ordered Al0.5Ga0.5Sb [R3m, no. 160], superlattice with 4/4 periodicity / r2SCAN meta-GGA / lattice thermal conductivity (κxx + κyy + κzz)/3 at 300 K: 33.12 W/m-K / κL (⊥ c, 300 K): 36.85 W/m-K / c-axis component of the lattice thermal conductivity tensor at 300 K: 25.67 W/m-K / orientation-averaged phonon thermal conductivity at 300 K for isotopically pure material: 33.89 W/m-K
ordered MgS0.5Se0.5 [R-3m, no. 166] / PET-OMat-S (machine-learned potential) / lattice thermal conductivity (κxx + κyy + κzz)/3 at 300 K: 4.544 W/m-K / κL (⊥ c, 300 K): 4.392 W/m-K / c-axis component of the lattice thermal conductivity tensor at 300 K: 4.849 W/m-K / orientation-averaged phonon thermal conductivity at 300 K for isotopically pure material: 4.647 W/m-K
beta-Si3N4 [P63/m], +1% uniaxial strain along [0001] / PET-OMat-S (machine-learned potential) / lattice thermal conductivity (κxx + κyy + κzz)/3 at 300 K: 150.3 W/m-K / κL (⊥ c, 300 K): 106.3 W/m-K / c-axis component of the lattice thermal conductivity tensor at 300 K: 238.2 W/m-K / orientation-averaged phonon thermal conductivity at 300 K for isotopically pure material: 156.9 W/m-K; vs measured: unstrained Si3N4 (P63/m): thermal conductivity 30 W/(m K) (ceramic, hot-pressed, average of commercial grades), thermal conductivity 69 W/(m K) (in the basal plane, 300 K); unstrained Si3N4 (β, P63/m): thermal conductivity 180 W/(m K) (along c, individual grain in sintered ceramic, thermoreflectance microscopy)
ordered AlP0.25Sb0.75 [Amm2, no. 38] / PET-OMAD-S (machine-learned potential) / lattice thermal conductivity (κxx + κyy + κzz)/3 at 300 K: 21.12 W/m-K / orientation-averaged phonon thermal conductivity at 300 K for isotopically pure material: 21.46 W/m-K
Mg3Hg2ZnSe6 (magnesium mercury zinc selenide) [P3m1, no. 156] / DFT (PBEsol) (remark: doubtful) / lattice thermal conductivity (κxx + κyy + κzz)/3 at 300 K: 1.707 W/m-K / κL (⊥ c, 300 K): 2.271 W/m-K / c-axis component of the lattice thermal conductivity tensor at 300 K: 0.578 W/m-K / orientation-averaged phonon thermal conductivity at 300 K for isotopically pure material: 1.748 W/m-K
ordered Mg0.5Zn0.5Se [P-4m2, no. 115], pressure: 6 GPa / PET-OMat-S (machine-learned potential) / lattice thermal conductivity (κxx + κyy + κzz)/3 at 300 K: 9.205 W/m-K / κL (⊥ c, 300 K): 9.831 W/m-K / c-axis component of the lattice thermal conductivity tensor at 300 K: 7.954 W/m-K / orientation-averaged phonon thermal conductivity at 300 K for isotopically pure material: 9.564 W/m-K
ordered In0.5Al0.5P0.5Sb0.5 [R3m, no. 160], (0001)-plane biaxial strain: -1.2% / r2SCAN meta-GGA / lattice thermal conductivity (κxx + κyy + κzz)/3 at 300 K: 15.18 W/m-K / κL (⊥ c, 300 K): 17.01 W/m-K / c-axis component of the lattice thermal conductivity tensor at 300 K: 11.53 W/m-K / orientation-averaged phonon thermal conductivity at 300 K for isotopically pure material: 15.25 W/m-K
Li12BiSb3 (lithium bismuth antimonide) [Pm-3m, no. 221] / DFT (PBEsol) / lattice thermal conductivity (κxx + κyy + κzz)/3 at 300 K: 2.294 W/m-K / orientation-averaged phonon thermal conductivity at 300 K for isotopically pure material: 2.309 W/m-K
tantala [Cmmm, no. 65], shear strain of +3.6% between the [100] and [010] directions / DFT (PBEsol) (remark: doubtful) / lattice thermal conductivity (κxx + κyy + κzz)/3 at 300 K: 11.64 W/m-K / orientation-averaged phonon thermal conductivity at 300 K for isotopically pure material: 11.64 W/m-K; vs measured: Ta2O5 (phase not stated): thermal conductivity 0.12 W/(m K) (cross-plane, 0.5-2.0 um sputtered film on silicon)
Mg2GeO4 [Fd-3m] / PET-OMat-S (machine-learned potential) / lattice thermal conductivity (κxx + κyy + κzz)/3 at 300 K: 30.16 W/m-K / orientation-averaged phonon thermal conductivity at 300 K for isotopically pure material: 31.44 W/m-K
Ga2AlP2Sb [I-4m2, no. 119], pressure: 3 GPa / PET-OMat-S (machine-learned potential) / lattice thermal conductivity (κxx + κyy + κzz)/3 at 300 K: 17.14 W/m-K / κL (⊥ c, 300 K): 20.32 W/m-K / orientation-averaged phonon thermal conductivity at 300 K for isotopically pure material: 17.41 W/m-K
Al2NP [Pmc2_1, no. 26], (010)-plane biaxial strain: -1% / PET-OMat-S (machine-learned potential) / lattice thermal conductivity (κxx + κyy + κzz)/3 at 300 K: 48.64 W/m-K / orientation-averaged phonon thermal conductivity at 300 K for isotopically pure material: 48.65 W/m-K
stannic oxide [Fddd, no. 70] / PET-OMat-S+D3(BJ) (machine-learned potential) / lattice thermal conductivity (κxx + κyy + κzz)/3 at 300 K: 17.85 W/m-K / orientation-averaged phonon thermal conductivity at 300 K for isotopically pure material: 18.25 W/m-K; vs measured: SnO2 (P42/mnm): thermal conductivity 0.311 W/(cm K), or 31.1 W/(m K) (ceramic, 315 K, 98 wt% SnO2, bulk density 6.5 g/cm3)
ZnTe [F-43m], at 6 GPa / DFT (PBEsol) / lattice thermal conductivity (κxx + κyy + κzz)/3 at 300 K: 16.52 W/m-K / orientation-averaged phonon thermal conductivity at 300 K for isotopically pure material: 17.65 W/m-K; vs measured: ZnTe (F-43m) at ambient pressure: thermal conductivity 18 W/(m K) (300 K)
tellurium trioxide [R-3c, no. 167] / PET-OMAD-S (machine-learned potential) / lattice thermal conductivity (κxx + κyy + κzz)/3 at 300 K: 43.47 W/m-K / κL (⊥ c, 300 K): 37.67 W/m-K / c-axis component of the lattice thermal conductivity tensor at 300 K: 55.08 W/m-K / orientation-averaged phonon thermal conductivity at 300 K for isotopically pure material: 45.15 W/m-K
rock-salt SrSe [Fm-3m] / PET-OMat-S (machine-learned potential) / lattice thermal conductivity (κxx + κyy + κzz)/3 at 300 K: 12.09 W/m-K / orientation-averaged phonon thermal conductivity at 300 K for isotopically pure material: 12.80 W/m-K